{"formula": "Pb₂MgNb₂O₁₀", "sg": "P2₁", "xc": "HSE06", "computed energy band gap [eV]": 1.8}
{"formula": "LiAg₃Mg₄Zn₄Al₄O₁₆", "sg": "P1", "xc": "r2SCAN", "computed energy band gap [eV]": 1.6}
{"formula": "Na₂CaMn₂GeV₂O₁₂", "sg": "I4₁/acd", "xc": "HSE06", "computed energy band gap [eV]": 2.6}
{"formula": "Sc3Ti2Ge3", "sg": "Pnma", "xc": "r2SCAN", "computed energy band gap [eV]": 0.0}
{"formula": "HfO2", "sg": "Pbca", "expt.": "HfO2 (phase not stated): band gap 6.0 eV (gate oxide)", "xc": "HSE06", "computed energy band gap [eV]": 6.0}
{"formula": "LiZn₂BS₄", "sg": "I4̄2m", "xc": "r2SCAN", "computed energy band gap [eV]": 3.4}
{"formula": "ZrW2O8", "sg": "C2", "expt.": "ZrW2O8 (P213): band gap 4.0 eV", "xc": "G0W0 with spin-orbit coupling", "computed energy band gap [eV]": 3.1}
{"formula": "In2GaAlN4", "sg": "R3m", "xc": "HSE06", "computed energy band gap [eV]": 1.4}
{"formula": "Pr₂TcO₅", "sg": "I4/m", "xc": "HSE06", "remark": "4f levels left out", "computed energy band gap [eV]": 1.9}
{"formula": "CuMg₅Sn₁₁TaO₃₀", "sg": "Cm", "xc": "HSE06", "computed energy band gap [eV]": 0.5}
{"formula": "Bi₂Ni₅Co₄S₈", "sg": "C2/m", "xc": "r²SCAN+rVV10", "computed energy band gap [eV]": 0.0}
{"formula": "Sr₅Ta₆O₂₀", "sg": "P2₁", "xc": "r²SCAN+rVV10", "computed energy band gap [eV]": 3.1}